Simulation summary

| crystal | symmetry | system | method | volume [Å³/atom] | expt. |
|---|---|---|---|---|---|
| wurtzite GaSb | - | biaxially strained by -2% in the (10-10) plane | DFT (PBEsol) | 27.7 | - |
| InN | - | biaxially strained by +3% in the (0001) plane | r2SCAN meta-GGA | 16.2 | unstrained InN (P63mc): volume = 15.39 Å³/atom (diffraction) |
| Cd3Zn | Pm-3m | - | DFT (PBE) | 21.0 | - |
| Mg4As2O9 | P-3c1 | - | DFT (PBE) | 10.2 | - |
| SnAgAu2 | P-6m2 | biaxially strained by +1.6% in the (0001) plane | DFT (PBEsol) | 21.5 | - |
| TaScP2Cl2 | R-3m | - | PET-OMat-S (machine-learned potential) | 18.9 | - |
| Ag5FCl4 | I4/mmm | +2% biaxial strain in the (100) plane | PET-OMAD-S (machine-learned potential) | 20.6 | - |
| Ga2NAs | P-4m2 | - | revPBE | 17.9 | - |
| AgNaO | I4/mmm | initial structure: I4/mmm | DFT (PBE) | 17.9 | volume = 17.43 Å³/atom (diffraction) |
| Ba3ZnP2S | P4/mmm | at 0.5 GPa | DFT (PBE) | 33.5 | - |
| Tl2TeCl6 | Fm-3m | biaxially strained by +0.75% in the (001) plane | DFT-LDA | 25.6 | unstrained Tl2TeCl6 (Fm-3m): volume = 28.68 Å³/atom (diffraction) |
| ZnCdMgO3 | Cm | under an applied pressure of 12 GPa | DFT (PBEsol) | 12.1 | - |
| AgAsSe2 | R-3m | under an applied pressure of 0.5 GPa | r2SCAN meta-GGA | 21.3 | AgAsSe2 (R-3m) at ambient pressure: volume = 22.54 Å³/atom (diffraction) |
| rock-salt ZrN | Fm-3m | biaxially strained by +2% in the (001) plane | DFT (PBE) | 12.5 | unstrained ZrN (Fm-3m): volume = 11.99 Å³/atom (diffraction) |
| MoSiC2 | P3m1 | at 16 GPa | DFT (PBEsol) | 10.7 | - |
| WRbN2F | P4/mmm | - | r2SCAN meta-GGA | 13.7 | - |
| FeLiS2 | P-3m1 | - | DFT-LDA | 13.3 | - |
| Al2PCl2Br | P2/m | - | r²SCAN+rVV10 | 26.3 | - |
| Se | C2/m | - | rev-vdW-DF2 | 22.7 | Se (P21/c): volume = 28.47 Å³/atom (173 K, diffraction) |
| ordered Si0.125Ge0.875 | Cm | biaxially strained by +2% in the (010) plane | r²SCAN+rVV10 | 23.1 | - |
| hexagonal diamond Si | - | biaxially strained by +4.5% in the (0001) plane | SCC-DFTB (tight binding) | 21.8 | unstrained Si (Fd-3m): volume = 20.02 Å³/atom (298 K, diffraction) |
| cubic GeTe | - | - | MACE-MPA-0 (machine-learned potential) | 27.1 | volume = 27.16 Å³/atom (diffraction) |
| Ga6PAs5 | P3m1 | - | GFN1-xTB (tight binding) | 23.8 | - |
| K2LiVS4 | Fddd | - | DFT-LDA | 23.1 | - |